| Crystal | Symmetry | System | experiment | Method | Remark | Cell volume per atom [Å3/atom] |
|---|---|---|---|---|---|---|
| BaSrO4 | P4/mmm | 1 + 1 superlattice | - | DFT (PBE) | - | 16 |
| Li2CuHgSb2 | P3m1 | 2 + 2 superlattice | - | PBE+D3(BJ) | - | 21 |
| NaLiNb2O6 | R3 | 2 + 2 superlattice | - | DFT (PBE) | - | 12 |
| ordered TiMo0.5W0.5SeS | P3m1 | 2:2 superlattice | - | DFT (PBEsol) | - | 15 |
| MgCdSi2As2P2 | P-4 | 2 + 2 superlattice | - | DFT (PBEsol) | - | 22 |
| rutile TiO2 | - | - | volume 10.41 Å³/atom (diffraction) | DFT (PBE) | - | 11 |
| ordered K0.5Na0.5Au | P4/mmm | - | - | MACE-MPA-0 (machine-learned potential) | - | 27 |
| BaSrZr2O6 | P4/mmm | - | - | MACE-MPA-0+D3(BJ) (machine-learned potential) | - | 15 |
| ordered Mo0.5W0.5N | P-6m2 | 4:4 superlattice | - | DFT (PBE) | - | 10 |
| TiMoSe4 | P-6m2 | - | - | GFN1-xTB (tight binding) | doubtful: it relaxed to a cell whose proportions differ from the given one's by over 8% | 20 |
| Pb2CSn | P6_3mc | - | - | SevenNet-0 (machine-learned potential) | - | 27 |
| ordered Hf0.5Ti0.5O2 | P-42_1m | 2:2 superlattice | - | DFT (PBEsol) | - | 11 |
| Au2Ni2Pd2InGe | P3m1 | 2 + 2 superlattice | - | DFT (PBEsol) | - | 15 |
| 2H-CuGaO2 | P63/mmc | - | CuGaO2 (R-3m): volume 11.32 Å³/atom (diffraction) | MACE-MPA-0 (machine-learned potential) | - | 11 |
| Ta2NbN3 | P-62m | - | - | PET-OMat-S (machine-learned potential) | - | 11 |
| Al4P3N | Amm2 | - | - | DFT-LDA | - | 17 |
| Li2MgAg | Pmma | 2:2 superlattice | - | DFT (PBE) | - | 18 |
| GaInNAs | P3m1 | - | - | PET-OMat-S (machine-learned potential) | - | 20 |
| PbHgSTe | P3m1 | - | - | r2SCAN meta-GGA | - | 35 |
| LaYLuAlO6 | R3 | 2 + 2 superlattice | - | SevenNet-0 (machine-learned potential) | - | 14 |
| Ta2CN | P-6m2 | 4:4 superlattice | - | DFT (PBE) | - | 11 |
| ordered Al0.5Ga0.5As0.5Sb0.5 | Pm | 3:3 superlattice | - | DFT-LDA | - | 25 |
| CoPt2Cu3 | P3m1 | - | - | EAM (force field) | - | 12 |
| rock-salt BaTe | - | - | volume 42.62 Å³/atom (diffraction) | DFT (PBEsol) | - | 42 |
| Fe2NiB3 | Cmcm | - | - | MACE-MPA-0 (machine-learned potential) | - | 8 |
| diamond cubic Si | Fd-3m | - | volume 20.02 Å³/atom (298 K, diffraction) | Tersoff (force field) | - | 20 |
| ordered CsMg0.5Cd0.5Br3 | P-3m1 | 1:1 superlattice | - | PET-MAD-S 1.6+D3(BJ) (machine-learned potential) | - | 33 |
| GaAlP2 | P-4m2 | - | - | DFT (PBEsol) | - | 20 |
| Zn2SeTe | P3m1 | - | - | Stillinger-Weber (force field) | - | 26 |
| ordered GaP0.25As0.25Sb0.5 | Cm | - | - | DFT (PBEsol) | - | 25 |
| W6ReMo | P-4m2 | 1:1 superlattice | - | MACE-MPA-0 (machine-learned potential) | - | 16 |
| NiCuAl | P3m1 | - | - | DFT (PBEsol) | - | 12 |